Computed values

monoclinic VCaOSe2 (C2/m) by DFT (r2SCAN) => mean phonon frequency (Ca) 182 cm-1, mean phonon frequency (V) 200 cm-1, mean phonon frequency (O) 399 cm-1, mean phonon frequency (Se) 137 cm-1
cubic thallium tantalum selenide (I-43m) by r2SCAN+rVV10 => mean phonon frequency (Tl) 39 cm-1, mean phonon frequency (Ta) 153 cm-1, mean phonon frequency (Se) 127 cm-1
Bi2O2(TeO3) (Aem2) by r2SCAN+rVV10 => mean phonon frequency (Bi) 105 cm-1, mean phonon frequency (Te) 181 cm-1, mean phonon frequency (O) 371 cm-1
CuAlP2S6 (R3) by r2SCAN+rVV10 => mean phonon frequency (Cu) 131 cm-1, mean phonon frequency (Al) 258 cm-1, mean phonon frequency (P) 411 cm-1, mean phonon frequency (S) 262 cm-1
hexagonal Hf2CP (P6_3/mmc) by DFT (r2SCAN) => mean phonon frequency (Hf) 138 cm-1, mean phonon frequency (C) 512 cm-1, mean phonon frequency (P) 320 cm-1
C4H4Li2O6 (C2221) by r2SCAN+rVV10 => mean phonon frequency (Li) 434 cm-1, mean phonon frequency (H) 1724 cm-1, mean phonon frequency (C) 939 cm-1, mean phonon frequency (O) 504 cm-1
SiH (P-3m1) by r2SCAN+rVV10 => mean phonon frequency (Si) 319 cm-1, mean phonon frequency (H) 1117 cm-1
tetragonal ordered CuGa0.5Al0.5Se2 (I-4) by DFT (r2SCAN) => mean phonon frequency (Cu) 118 cm-1, mean phonon frequency (Ga) 174 cm-1, mean phonon frequency (Al) 308 cm-1, mean phonon frequency (Se) 163 cm-1
TiP2 (Pnma) by DFT (r2SCAN) => mean phonon frequency (Ti) 270 cm-1, mean phonon frequency (P) 285 cm-1
hexagonal V3MnS8 (P6_3mc) by DFT (r2SCAN) => mean phonon frequency (Mn) 206 cm-1, mean phonon frequency (V) 205 cm-1, mean phonon frequency (S) 248 cm-1
Nd2NiMnO6 (P21/c) by r2SCAN+U => mean phonon frequency (Nd) 136 cm-1, mean phonon frequency (Ni) 242 cm-1, mean phonon frequency (Mn) 350 cm-1, mean phonon frequency (O) 421 cm-1
cubic Cr4CoAgSe8 (F-43m) by DFT (r2SCAN) => mean phonon frequency (Ag) 105 cm-1, mean phonon frequency (Co) 173 cm-1, mean phonon frequency (Cr) 211 cm-1, mean phonon frequency (Se) 155 cm-1
monoclinic MoO5P (Cc) by r2SCAN+U => mean phonon frequency (Mo) 270 cm-1, mean phonon frequency (P) 641 cm-1, mean phonon frequency (O) 506 cm-1
cubic strontium disilicide (P4_332) by DFT (r2SCAN) => mean phonon frequency 210 cm-1, Debye temperature of the mean phonon frequency 403 K, widest phonon gap 0 cm-1, zero point energy 39.1 meV/atom, isochoric specific heat at 298 K 0.469 J/(g K) [measured: Debye temperature 380 K (polycrystal, from elastic constants, quoted from Hashimoto et al.)]
monoclinic lithium chromium diphosphate (P2_1) by r2SCAN+U => mean phonon frequency (Li) 358 cm-1, mean phonon frequency (Cr) 318 cm-1, mean phonon frequency (P) 648 cm-1, mean phonon frequency (O) 537 cm-1
rhombohedral Sb4Se3 (R-3m) by r2SCAN+rVV10 => mean phonon frequency 104 cm-1, Debye temperature of the mean phonon frequency 199 K, widest phonon gap 0 cm-1, zero point energy 19.3 meV/atom, isochoric specific heat at 298 K 0.235 J/(g K)
rhombohedral Y6AsO12 (R-3) by DFT (r2SCAN) => mean phonon frequency 325 cm-1, Debye temperature of the mean phonon frequency 623 K, widest phonon gap 30 cm-1, zero point energy 60.4 meV/atom, isochoric specific heat at 298 K 0.474 J/(g K)
zinc-blende manganese monotelluride by r2SCAN+rVV10 => mean phonon frequency (Mn) 155 cm-1, mean phonon frequency (Te) 100 cm-1
triclinic ScRbHBP2O9 (P-1) by DFT (r2SCAN) => mean phonon frequency (Rb) 88 cm-1, mean phonon frequency (Sc) 290 cm-1, mean phonon frequency (H) 1666 cm-1, mean phonon frequency (B) 843 cm-1, mean phonon frequency (P) 653 cm-1, mean phonon frequency (O) 529 cm-1
tetragonal Pd2CaP2 (I4/mmm) by DFT (r2SCAN) => mean phonon frequency (Ca) 173 cm-1, mean phonon frequency (Pd) 97 cm-1, mean phonon frequency (P) 271 cm-1
rhombohedral UBa3TlS6 (R-3c) by r2SCAN+rVV10 => mean phonon frequency (Tl) 47 cm-1, mean phonon frequency (Ba) 83 cm-1, mean phonon frequency (U) 116 cm-1, mean phonon frequency (S) 196 cm-1
tetragonal SnHgCuAgTe4 (I-4) by r2SCAN+rVV10 => mean phonon frequency (Ag) 82 cm-1, mean phonon frequency (Cu) 128 cm-1, mean phonon frequency (Hg) 57 cm-1, mean phonon frequency (Sn) 126 cm-1, mean phonon frequency (Te) 110 cm-1
trigonal SnFe2Ba3O9 (P-3m1) by r2SCAN+U => mean phonon frequency 268 cm-1, Debye temperature of the mean phonon frequency 515 K, widest phonon gap 90 cm-1, zero point energy 49.9 meV/atom, isochoric specific heat at 298 K 0.406 J/(g K)
tetragonal Rh2SrGe2 (I4/mmm) by DFT (r2SCAN) => mean phonon frequency (Sr) 119 cm-1, mean phonon frequency (Rh) 166 cm-1, mean phonon frequency (Ge) 186 cm-1
P2Te2O9 (Cc) by DFT (r2SCAN) => mean phonon frequency (P) 630 cm-1, mean phonon frequency (Te) 174 cm-1, mean phonon frequency (O) 483 cm-1
monoclinic GaMnLa2O6 (P2_1/c) by r2SCAN+U => mean phonon frequency (La) 130 cm-1, mean phonon frequency (Mn) 291 cm-1, mean phonon frequency (Ga) 234 cm-1, mean phonon frequency (O) 388 cm-1
Ba3AlO4 (Pnma) by DFT (r2SCAN) => mean phonon frequency 271 cm-1, Debye temperature of the mean phonon frequency 520 K, widest phonon gap 216 cm-1, zero point energy 50.4 meV/atom, isochoric specific heat at 298 K 0.331 J/(g K)
trigonal ordered CuGa0.5Al0.5O2 (P-3m1) by DFT (r2SCAN) => mean phonon frequency (Cu) 169 cm-1, mean phonon frequency (Ga) 251 cm-1, mean phonon frequency (Al) 409 cm-1, mean phonon frequency (O) 516 cm-1
trigonal ordered Sr0.5Ca0.5AgP (P-3m1) by DFT (r2SCAN) => mean phonon frequency (Sr) 111 cm-1, mean phonon frequency (Ca) 158 cm-1, mean phonon frequency (Ag) 99 cm-1, mean phonon frequency (P) 220 cm-1
BeGeSb2 (I-42d) by r2SCAN+rVV10 => mean phonon frequency 225 cm-1, Debye temperature of the mean phonon frequency 431 K, widest phonon gap 213 cm-1, zero point energy 41.8 meV/atom, isochoric specific heat at 298 K 0.270 J/(g K)
KBi2CuS4 (Cmc21) by DFT (r2SCAN) => mean phonon frequency (K) 104 cm-1, mean phonon frequency (Bi) 73 cm-1, mean phonon frequency (Cu) 98 cm-1, mean phonon frequency (S) 195 cm-1
cubic palladium triphosphide (Im-3) by DFT (r2SCAN) => mean phonon frequency (Pd) 152 cm-1, mean phonon frequency (P) 299 cm-1